Simulation summary

TlSbO$_{2}$ [C2/c]
functional: r2SCAN+rVV10
E$_{f}$: -1.21 eV atom⁻¹

Ru$_{0.062}$Zr$_{0.938}$O$_{2}$ [P2$_{1}$/c], configurationally random alloy
functional: r²SCAN
E$_{f}$: -3.55 eV atom⁻¹

wurtzite-stannite Cu$_{2}$CdSiS$_{4}$
functional: r²SCAN
E$_{f}$: -0.64 eV atom⁻¹

BiAuTe2 [Pnma]
functional: r2SCAN+rVV10
E$_{f}$: -0.06 eV atom⁻¹

Sc0.75V0.25N [Fm-3m], random alloy
functional: r²SCAN
E$_{f}$: -1.92 eV atom⁻¹

W$_{2}$C [Pnnm]
functional: r²SCAN
E$_{f}$: 0.00 eV atom⁻¹
experiment: W2C (phase not stated): formation enthalpy -6.3 kcal/mol (298 K, combustion calorimetry)

Ca$_{4}$BiAsO [I4/mmm], configurationally random alloy
functional: r2SCAN+rVV10
E$_{f}$: -1.85 eV atom⁻¹

W$_{0.513}$Mo$_{0.487}$S$_{2}$ [R3m], configurationally random alloy
functional: r2SCAN+rVV10
E$_{f}$: -0.95 eV atom⁻¹

GaS$_{0.5}$Se$_{0.5}$ [P6$_{3}$/mmc], configurationally random alloy
functional: r2SCAN+rVV10
E$_{f}$: -0.72 eV atom⁻¹

Zn$_{0.5}$Cd$_{0.5}$S [P6$_{3}$mc], configurationally random alloy
functional: r2SCAN+rVV10
E$_{f}$: -0.86 eV atom⁻¹

NiSc7Br12 [R-3]
functional: r2SCAN+rVV10
E$_{f}$: -1.70 eV atom⁻¹

AlB2-type NbB$_{2}$
functional: r²SCAN
E$_{f}$: -0.75 eV atom⁻¹
experiment: formation enthalpy -181 kJ/mol (298 K, direct synthesis calorimetry)